According to DFT (LDA), In₂O₃ (R3̄) has an atomic volume of 13.0 Å^3/atom. In experiments on In2O3 (R-3c), the volume is 12.61 Å³/atom (diffraction).
According to DFT-r2SCAN, MgS (P42/mnm) (+1% biaxial strain in the (110) plane) has an atomic volume of 23.8 Å^3/atom. When unstrained MgS (Fm-3m) is measured, the volume is 17.61 Å³/atom (diffraction).
According to MS1, half-Heusler YPdSb (F-43m) has an atomic volume of 23.4 Å^3/atom.
At the DFT (LDA) level, K₃HCl₂ (P3̄m1) (+0.75% strain applied along the [112̄0] axis) shows an atomic volume of 25.6 Å^3/atom.
According to DFT-PBEsol, ordered Ga₀.₅Al₀.₅P (R3m) has an atomic volume of 20.3 Å^3/atom.
At the PET-OMAD-S (machine-learned potential) level, Zr6WPt (I4/mmm) shows an atomic volume of 20.0 Å^3/atom.
According to DFT-PBEsol, SrMg₄Sc (F4̄3m) (+1.6% strain applied along the [110] axis) has an atomic volume of 26.5 Å^3/atom.
According to DFT-HSE06, Nb₃IrNi₂ (P4/mmm) has an atomic volume of 14.6 Å^3/atom.